DFT (r2SCAN) predicts that tetragonal AlCuTe$_4$Zn$_2$ (I$\bar{4}$2m) has a calculated band gap of 1.64 eV.

DFT (r2SCAN) gives tetragonal LaTe$_4$U (P4mm) a calculated band gap of 0.00 eV.

HSEsol gives monoclinic Cl$_5$InSn$_2$ (P2$_1$/c) a calculated band gap of 3.28 eV.

hybrid DFT (HSE06) gives alpha-NaO$_3$V a calculated band gap of 4.84 eV. In experiments on it, the band gap is 3.1 eV (powder, 295 K, diffuse reflectance).

DFT (r2SCAN) gives tetragonal Ag$_3$CuF$_6$ (P4/mnc) a calculated band gap of 0.45 eV.

hybrid DFT (HSE06) predicts that chalcopyrite AgGaS$_2$ has a calculated band gap of 2.28 eV. In experiments on AgGaS2 (I-42d), the band gap is 2.62 eV (298 K).

hybrid DFT (HSE06) predicts that K2AgSbCl6 (Fm-3m) has a calculated band gap of 2.08 eV.

r2SCAN+rVV10 gives trigonal BaGa$_2$H$_2$ (P$\bar{3}$m1) a calculated band gap of 0.00 eV.

hybrid DFT (HSE06) gives Tl3TaS4 (I-42d) a calculated band gap of 3.07 eV. When Tl3TaS4 (I-43m) is measured, the band gap is 2.7 eV (optical absorption edge).

an optimally tuned hybrid with spin-orbit coupling gives β-Br$_3$CsPb a calculated band gap of 2.09 eV.

hybrid DFT (HSE06) gives RbTaS3 (Pnma) a calculated band gap of 1.86 eV.

DD-r2SCANH gives orthorhombic B$_2$Be$_2$O$_5$ (Cmc2$_1$) a calculated band gap of 11.75 eV.

hybrid DFT (HSE06) gives trigonal F$_6$Li$_2$Ti (P$\bar{3}$1m) a calculated band gap of 6.88 eV.

hybrid DFT (HSE06) predicts that rhombohedral BH$_7$Mg$_2$ (R$\bar{3}$m) has a calculated band gap of 4.73 eV.

hybrid DFT (HSE06) predicts that monoclinic F$_3$ORu (Cc) has a calculated band gap of 2.31 eV.

hybrid DFT (HSE06) gives Li3BiF6 (P-1) a calculated band gap of 6.67 eV.

DFT (r2SCAN) gives ThIr2C (P6222) a calculated band gap of 0.00 eV.

hybrid DFT (HSE06) gives Li2BeF4 (Fd-3m) a calculated band gap of 11.52 eV.

DFT (r2SCAN) gives triclinic H$_5$O$_{10}$P$_3$ (P1) a calculated band gap of 6.40 eV.

r2SCAN+D4 predicts that Hg2AuSe2F (C2/m) has a calculated band gap of 2.40 eV.

r2SCAN+rVV10 predicts that rhombohedral Br$_3$Sn (R$\bar{3}$) has a calculated band gap of 1.30 eV.

hybrid DFT (HSE06) predicts that rhombohedral Ba$_3$O$_8$TiW (R3m) has a calculated band gap of 4.90 eV.

DFT (r2SCAN) predicts that trigonal F$_6$Na$_3$Yb (P$\bar{3}$1c) has a calculated band gap of 1.24 eV.

r2SCANh gives tetragonal CrS (P4/nmm) a calculated band gap of 0.89 eV.

DFT (r2SCAN) predicts that CuMnGaO4 (C2/c) has a calculated band gap of 1.55 eV.

r2SCAN+D4 predicts that triclinic BrI$_4$NbZr (P$\bar{1}$) has a calculated band gap of 1.00 eV.

hybrid DFT (HSE06) gives monoclinic Bi$_2$O$_9$Y$_4$ (C2/m) a calculated band gap of 3.99 eV.

hybrid DFT (HSE06) gives monoclinic MgCl$_2$·2H$_2$O (C2/m) a calculated band gap of 6.90 eV.

DFT (PBE) gives orthorhombic ordered W$_{0.5}$Mo$_{0.5}$O$_3$ (Pmn2$_1$) a calculated band gap of 1.49 eV.

hybrid DFT (HSE06) gives rhombohedral Au$_3$K$_3$Sb$_2$ (R$\bar{3}$m) a calculated band gap of 1.47 eV.

DFT (PBE) predicts that OsGa3 (P42/mnm) has a calculated band gap of 0.68 eV.

hybrid DFT (HSE06) gives orthorhombic AgCsTe (Cmcm) a calculated band gap of 2.47 eV.